1. cubic LaZn (Pm$\bar{3}$m): rSCAN volume per atom 26.4 Å3/atom [lab value: volume 26.37 Å³/atom (diffraction)]
2. rhombohedral CsPt$_{2}$Te$_{3}$ (R$\bar{3}$m): PET-OMat-S+D3(BJ) (machine-learned potential) volume per atom 32.1 Å3/atom